With optB88-vdW, we obtain for Ga2Al2N3As [P3m1] (under biaxial strain of +3% in the (0001) plane) a computed band gap of 0.00 eV. Calculations on Mn3FeRu2Ni3Ga3 [Imm2] with HSE06 yield a computed band gap of 0.00 eV. Calculations on RbNaZnS2 [C2/c] with HSE06 yield a computed band gap of 3.44 eV. Calculations on PbGe3 [R-3m] (keeping the SnGe3 lattice) with HSEsol yield a computed band gap of 0.00 eV. In experiments on unstrained RuO2 (P42/mnm), the band gap is 0 eV (a metal, no gap). Calculations on rutile-type ruthenium dioxide (applied [110]–[001] shear of +3.6%) with MVS yield a computed band gap of 0.00 eV. Calculations on MnIrRhSn [Pmmm] with WC (remark: not the ground state) yield a computed band gap of 0.00 eV. Calculations on FeCo2AlC [P4/mmm] (-1% biaxial strain in the (100) plane) with HSE06 yield a computed band gap of 0.00 eV. With HISS, we obtain for Heusler TiCu2Al (under biaxial strain of -1.6% in the (001) plane) a computed band gap of 0.00 eV. As measured, SnO2 (P42/mnm) has a band gap of 3.6 eV (300 K, optical). Calculations on tetragonal rutile tin dioxide with LDA yield a computed band gap of 1.30 eV. Calculations on Al5P2AsSb2 [R3m] with r2SCANh yield a computed band gap of 1.08 eV. Calculations on Y6Zn2AlIn3 [I4mm] with LDA yield a computed band gap of 0.00 eV. Measurements on CdS (wurtzite, P63mc) at ambient pressure find a band gap of 2.5 eV. With r2SCAN, we obtain for wurtzite CdS [P63mc] (at 1.5 GPa) a computed band gap of 1.68 eV. Calculations on Zr3PtS3Se5 [P3m1] with vdW-DF2 yield a computed band gap of 0.25 eV. Calculations on Na2YInO4 [P2/m] with r2SCAN+D3(BJ) yield a computed band gap of 3.32 eV. Experimentally, In2O3 (Ia-3) has a band gap of 2.8 eV (indirect). Calculations on In2O3 [C2/m] with DD-PBE0 yield a computed band gap of 2.35 eV. Calculations on Ti4TaCo3 [P4/mmm] (uniaxially strained by +0.8% along [110]) with WC yield a computed band gap of 0.00 eV.